DFT results

r²SCAN+rVV10 predicts that the sodium beryllium arsenide NaBeAs (P6_3/mmc) (remark: without LO-TO splitting) has a highest zone-center phonon frequency of 586 cm-1.
PBEsol gives Sr4As2O (I4/mmm) (remark: without LO-TO splitting) a highest zone-center phonon frequency of 353 cm-1.
r²SCAN+rVV10 gives SrS7O22 (P1) (remark: without LO-TO splitting) a highest zone-center phonon frequency of 1502 cm-1.
r2SCAN predicts that BaNdO4B (Amm2) (remark: without LO-TO splitting) has a highest zone-center phonon frequency of 1365 cm-1.
r2SCAN gives NaNO3 (P-62c) (remark: without LO-TO splitting) a highest zone-center phonon frequency of 1409 cm-1. When NaNO3 (R-3c) is measured, the highest zone-centre phonon is 1384 cm⁻¹ (powder, film, micro-Raman).
r2SCAN gives the scandium tantalum sulfide ScTaS4 (P2) (remark: without LO-TO splitting) a highest zone-center phonon frequency of 376 cm-1.
r2SCAN gives NaBrF4 (I4/mcm) (remark: without LO-TO splitting) a highest zone-center phonon frequency of 515 cm-1.
r2SCAN predicts that YRa2SbO6 (Fm-3m) (remark: without LO-TO splitting) has a highest zone-center phonon frequency of 722 cm-1.
r2SCAN predicts that the scandium tantalum nitride ScTa3N6 (R-3) (remark: without LO-TO splitting) has a highest zone-center phonon frequency of 814 cm-1.
r2SCAN gives the calcium hafnium zirconium nitride Ca2HfZrN4 (R-3m) (remark: without LO-TO splitting) a highest zone-center phonon frequency of 642 cm-1.
r²SCAN+rVV10 gives Ba4OBr3Cl3 (P6_3mc) (remark: without LO-TO splitting) a highest zone-center phonon frequency of 329 cm-1.
r²SCAN+rVV10 gives KI3Cl2 (P2/c) (remark: without LO-TO splitting) a highest zone-center phonon frequency of 253 cm-1.
r²SCAN+rVV10 gives Bi2OS2 (P4/nmm) (remark: without LO-TO splitting) a highest zone-center phonon frequency of 483 cm-1.
HSE06 gives CsBrF4 (C2/m) (remark: without LO-TO splitting) a highest zone-center phonon frequency of 538 cm-1.
r²SCAN+rVV10 predicts that the beryllium aluminum fluoride BeAlF5 (P321) (remark: without LO-TO splitting) has a highest zone-center phonon frequency of 905 cm-1.
r2SCAN predicts that LiBF4 (Cmcm) (remark: without LO-TO splitting) has a highest zone-center phonon frequency of 1111 cm-1.